tetragonal lead titanium oxide (biaxial ε∥ = -1%, (001) plane) was studied in DFT (PBEsol), where its cell volume per atom equals 12.8 Å^3/atom. In experiments on unstrained PbTiO3 (P4mm), the volume is 12.62 Å³/atom (298 K, diffraction).